DFT results

AgYS2 (No. 19), Zr_Y defect, 25% Zr substitution
functional: HSEsol
theoretical largest gap near EF: 1.334 eV
theoretical HOMO-LUMO energy gap ΔEHL: 0.000 eV

CsB3H3 (No. 225)
functional: DD-r²SCANH
theoretical largest gap near EF: 6.707 eV
theoretical HOMO-LUMO energy gap ΔEHL: 6.707 eV

Ge2Si (No. 8), Ga_Si defect (site 2 of 4), 4.17% Ga substitution
functional: hybrid DFT (HSE06)
theoretical largest gap near EF: 0.690 eV
theoretical HOMO-LUMO energy gap ΔEHL: 0.000 eV

thortveitite-type In2Ge2O7, W_In defect, substituted fraction x = 1/6
functional: hybrid DFT (HSE06)
remark: doubtful: the cell isn't fully relaxed
theoretical largest gap near EF: 3.510 eV
theoretical HOMO-LUMO energy gap ΔEHL: 0.089 eV
net spin magnetic moment per cell: 3 μB
maximum site-projected spin moment: 1.648 μB
experiment: undoped In2Ge2O7 (C2/m): band gap = 4.43 eV

Cd7S2Te5 (R3m), neutral Cd vacancy (site 1 of 7), 42-atom cell
functional: r²SCAN+D3(BJ)-ATM
theoretical largest gap near EF: 0.551 eV
theoretical HOMO-LUMO energy gap ΔEHL: 0.000 eV

AlGaZnS4 (No. 82), Tl_Zn defect, substituted fraction x = 1/5
functional: DD-PBE0
theoretical largest gap near EF: 1.634 eV
theoretical HOMO-LUMO energy gap ΔEHL: 1.182 eV
net spin magnetic moment per cell: 1 μB
maximum site-projected spin moment: 0.247 μB

Ge5S2Se2Te (R3m), neutral Se-on-S antisite (site 1 of 2), 40-atom cell
functional: GLLB-SC
theoretical largest gap near EF: 0.489 eV
theoretical HOMO-LUMO energy gap ΔEHL: 0.489 eV

beta-Ga2Se3 (No. 9)
functional: DFT-LDA
theoretical largest gap near EF: 0.992 eV
theoretical HOMO-LUMO energy gap ΔEHL: 0.992 eV
experiment: band gap = 2.04 eV (β, 77 K, indirect, electroabsorption)

Bi2Sb4SeTe8 (P3m1), neutral Sb-on-Te antisite (site 3 of 8), 45-atom cell
functional: HSE06+D3(BJ)
theoretical largest gap near EF: 0.390 eV
theoretical HOMO-LUMO energy gap ΔEHL: 0.000 eV

Ag3NO3Se (No. 161)
functional: DD-r²SCANH
theoretical largest gap near EF: 2.362 eV
theoretical HOMO-LUMO energy gap ΔEHL: 2.362 eV

In2Si2O7 (C2/m), Hg substituting for In, 1 in 6
functional: WC
theoretical largest gap near EF: 2.308 eV
theoretical HOMO-LUMO energy gap ΔEHL: 0.052 eV

Pb6S2Se3Te (P-3m1), neutral S vacancy, 36-atom cell
functional: hybrid DFT (HSE06)
theoretical largest gap near EF: 0.499 eV
theoretical HOMO-LUMO energy gap ΔEHL: 0.499 eV

Cd2P3I (No. 15), Br_I defect, substituted fraction x = 1/6
functional: r²SCAN+D4
theoretical largest gap near EF: 1.416 eV
theoretical HOMO-LUMO energy gap ΔEHL: 1.416 eV
experiment: undoped Cd2P3I (C2/c): band gap = 1.74 eV (powder)

WSnAl2O8 (No. 8)
functional: optB88-vdW
theoretical largest gap near EF: 2.149 eV
theoretical HOMO-LUMO energy gap ΔEHL: 2.149 eV

pyrochlore Sn2La2O7, As_O defect (next to 4 La), substituted fraction x = 1/28
functional: r²SCAN+D3(BJ)-ATM
theoretical largest gap near EF: 1.881 eV
theoretical HOMO-LUMO energy gap ΔEHL: 0.000 eV
experiment: undoped Sn2La2O7 (pyrochlore, Fd-3m): band gap = 4.5 eV

ordered Sc0.75In0.25N (No. 59), Ti_Sc defect (site 2 of 3), substituted fraction x = 1/12
functional: hybrid DFT (HSE06)
remark: doubtful: a missing or small moment may come from starting with too little spin, or none
theoretical largest gap near EF: 1.271 eV
theoretical HOMO-LUMO energy gap ΔEHL: 0.000 eV

Ga3AlP2Sb2 (C2)
functional: DFT (r2SCAN)
theoretical largest gap near EF: 1.254 eV
theoretical HOMO-LUMO energy gap ΔEHL: 1.254 eV

AgPt2Se4 (No. 10), neutral Va_Ag defect, 28-atom supercell
functional: hybrid DFT (HSE06)
remark: doubtful: the moment doesn't fit the electron count, so bands are partly filled on this k-mesh
theoretical largest gap near EF: 0.439 eV
theoretical HOMO-LUMO energy gap ΔEHL: 0.000 eV
net spin magnetic moment per cell: 0.833 μB
maximum site-projected spin moment: 0.283 μB

chalcopyrite ZnGeP2 (I-42d)
functional: DFT (r2SCAN)
theoretical largest gap near EF: 1.427 eV
theoretical HOMO-LUMO energy gap ΔEHL: 1.427 eV
experiment: band gap = 2.2 eV (chalcopyrite, 298 K)

Hf2ZrS4Se2 (P3m1), Te substituting for Se (next to 3 Hf), 1 in 8
functional: evGW@r²SCAN
theoretical largest gap near EF: 1.154 eV
theoretical HOMO-LUMO energy gap ΔEHL: 1.154 eV

half-Heusler PtTiGe (No. 216)
functional: BEEF-vdW
theoretical largest gap near EF: 0.856 eV
theoretical HOMO-LUMO energy gap ΔEHL: 0.856 eV

SiC2N4 (No. 224), Re_Si defect, substituted fraction x = 1/8
functional: DFT-LDA
theoretical largest gap near EF: 1.693 eV
theoretical HOMO-LUMO energy gap ΔEHL: 0.000 eV

BaSnO3 (P4/mmm), neutral O vacancy (site 1 of 2), under -3% of biaxial strain in the (001) plane, 30-atom cell
functional: HSE06@PBE
theoretical largest gap near EF: 1.795 eV
theoretical HOMO-LUMO energy gap ΔEHL: 1.795 eV
experiment: undoped BaSnO3 (perovskite, Pm-3m): band gap = 3.1 eV

delta-SrSiO3, Na_Sr defect (site 3 of 3), substituted fraction x = 1/6
functional: r²SCAN+rVV10
theoretical largest gap near EF: 5.149 eV
theoretical HOMO-LUMO energy gap ΔEHL: 0.000 eV

Hg2CdS3 (No. 36), Ag_Hg defect, substituted fraction x = 1/12
functional: r²SCAN+D4
theoretical largest gap near EF: 0.437 eV
theoretical HOMO-LUMO energy gap ΔEHL: 0.000 eV

Pb3O4 (No. 55), Se_O defect (4-fold site), substituted fraction x = 1/16
functional: DFT (PBEsol)
remark: doubtful: it relaxed to a cell whose proportions differ from the given one's by over 8%
theoretical largest gap near EF: 0.939 eV
theoretical HOMO-LUMO energy gap ΔEHL: 0.939 eV
experiment: undoped Pb3O4 (red lead, P42/mbc): band gap = 2.14 eV

Zn3Sr4SF13 (No. 189), intermediate pair
functional: r²SCAN+rVV10
theoretical largest gap near EF: 3.422 eV
theoretical HOMO-LUMO energy gap ΔEHL: 0.417 eV

SnSSe (No. 216)
functional: vdW-DF-cx
theoretical largest gap near EF: 0.634 eV
theoretical HOMO-LUMO energy gap ΔEHL: 0.634 eV
experiment: SnSSe (alloy, P-3m1): band gap = 1.59 eV (nanostructure, diffuse reflectance)

MnF2 (Pbcn), neutral F vacancy, 24-atom cell
functional: DSH
theoretical largest gap near EF: 4.003 eV
theoretical HOMO-LUMO energy gap ΔEHL: 2.691 eV
net spin magnetic moment per cell: 1 μB
maximum site-projected spin moment: 4.817 μB
experiment: undoped MnF2 (rutile, P42/mnm): band gap = 9.0 eV

HfLi2Cl6, S_Cl defect in a sheet, substituted fraction x = 1/24
functional: HSE12s
theoretical largest gap near EF: 2.467 eV
theoretical HOMO-LUMO energy gap ΔEHL: 1.967 eV
net spin magnetic moment per cell: 1 μB
maximum site-projected spin moment: 0.671 μB

K3HWOS4 (No. 31)
functional: hybrid DFT (HSE06)
theoretical largest gap near EF: 3.402 eV
theoretical HOMO-LUMO energy gap ΔEHL: 3.402 eV

TiS3 (No. 11), Ge_S defect (site 2 of 3), substituted fraction x = 1/24
functional: DFT-LDA
theoretical largest gap near EF: 0.375 eV
experiment: TiS3 (P21/m): optical gap = 1.07 eV (at an unstated temperature, from the photocurrent's spectrum, on interconnected ribbons)